| Crystal | Symmetry | Case | experiment | Functional | Remark | Result |
|---|---|---|---|---|---|---|
| SnPtSe₄ | P2/m | at the lattice parameters of SnPtS₄ | - | PBE+D3(BJ) | - | density of states within about 0.2 eV of the Fermi energy 0.109 states/eV per atom |
| Na₆LiAgS₄ | C2/m | - | - | PBEsol | - | d_min(Na–first shell) 2.739 Å; distance from Na to its farthest first-shell neighbor 3.484 Å |
| ThTc₂Si₂ | I4/mmm | - | - | PBEsol | - | lowest q = 0 optical phonon frequency ν_opt (minus sign if imaginary) 94.73 cm⁻¹ |
| NiPtTe₂ | P3̄m1 | - | - | PET-OMat-S (machine-learned potential) | - | E_f -0.22 eV atom⁻¹ |
| Tl₃AsSe₃ | R3m | - | band gap = 1.3 eV | HSE06@PBE | - | computed band gap Eg 1.22 eV |
| CsNdO2 | I41/amd | - | - | PBE | - | largest local spin magnetic moment μ_spin 2.877 μ_B |
| B₂Nb₂SO₇ | Cm | biaxially strained by -3% in the (010) plane, cell otherwise fixed | - | PBE | - | electron effective mass m* 3.66 m0 |
| CuBiNF | R3m | at the lattice parameters of CuBiNH | - | rev-vdW-DF2 | doubtful | density of states within about 0.2 eV of the Fermi energy 0.183 states/eV per atom |
| GaAlBN₃ | P3m1 | pressure: 2.5 GPa | - | PBEsol | - | lattice parameter along the a axis 2.952 Å; unit cell dimension c 7.283 Å; density ρ 4.519 g cm⁻³; ⟨dNN⟩ 1.728 Å; d_min(N–first shell) 1.510 Å; distance from N to its farthest first-shell neighbor 1.926 Å |
| BaCaNb₂O₆ | P4/mmm | (001) biaxial strain, ε = -3% | - | PBEsol | - | strain perpendicular to the (001) plane 1.891 % |
| ZrCo6Ge6 | P6/mmm | +1.5% biaxial strain in the (0001) plane | - | PBE | - | strain perpendicular to the (0001) plane -0.810 % |
| YGe₂GaSe₅ | P3m1 | - | - | vdW-DF-cx | doubtful: the gap is so narrow that the bands may be crossed or inverted | computed smallest direct gap 0.445 eV |
| CaGa₂P₂ | P6₃/mmc | - | - | PBE | - | E_f -0.69 eV atom⁻¹ |
| FePdNi₂ | Pmm2 | shear strain of +0.75% between the [010] and [100] directions | - | EAM (force field) | - | E_strain 0.181 meV atom⁻¹; shear component of the stress tensor 0.632 GPa |
| CsTlCl₃ | Fm3̄m | (001) biaxial strain, ε = -1% | - | PBEsol | - | cell volume per atom 32.9 A^3/atom |
| Ge₂Si | I4̄m2 | - | - | PET-MAD-S 1.6 (machine-learned potential) | - | lowest q = 0 optical phonon frequency ν_opt (minus sign if imaginary) 85.47 cm⁻¹ |
| Ga2B2N3As | Pmm2 | at 4 GPa | - | LDA | - | harmonic average of the effective mass of holes over crystal directions 0.892 m0 |
| ScAlO3 | R3c | - | - | PBE | - | E_f -3.23 eV atom⁻¹ |
| Pd₃Cu | Pmmm | - | - | PBE | - | density ρ 10.89 g cm⁻³; ⟨dNN⟩ 2.697 Å; lattice parameter along the a axis 2.762 Å; length of lattice vector b 3.855 Å; unit cell dimension c 5.481 Å; mean distance between the palladium site and the 12 closest atoms 2.747 Å |
| orthorhombic Tl₂Ba₂CuO₆ | Cmce | (001) biaxial strain, ε = -2.4% | Tl2Ba2CuO6 (Cmce): a = 5.465, b = 23.246, c = 5.497 Å (diffraction, on the paper's own axes); unstrained Tl2Ba2CuO6 (I4/mmm): density = 8.06 g/cm³ | PBE | - | lattice parameter along the a axis 5.381 Å; length of lattice vector b 23.27 Å; unit cell dimension c 5.690 Å; density ρ 7.857 g cm⁻³; ⟨dNN⟩ 2.146 Å; d_min(Tl–first shell) 2.028 Å |
| CsCl-type BePd | - | - | - | PBE | - | density of states within about 0.2 eV of the Fermi energy 0.415 states/eV per atom; mean magnitude of the group velocity on the Fermi surface 5.635 10⁵ m/s |
| SiGe | P6₃/mmc | - | - | PBEsol | - | density of states within about 0.2 eV of the Fermi energy 0.346 states/eV per atom; mean magnitude of the group velocity on the Fermi surface 11.74 10⁵ m/s; energy difference ΔE with respect to the Cm phase 255.1 meV atom⁻¹ |
| Sn3Ge5Se7Te | Pm | - | - | LDA | - | cell volume per atom 23.9 A^3/atom |
| Ga₈As₇P | P3m1 | (0001) biaxial strain, ε = -2.4% | - | PET-MAD-S 1.6+D3(BJ) (machine-learned potential) | - | E_strain 13.60 meV atom⁻¹; average in-plane normal stress (+ tensile, − compressive) -4.332 GPa |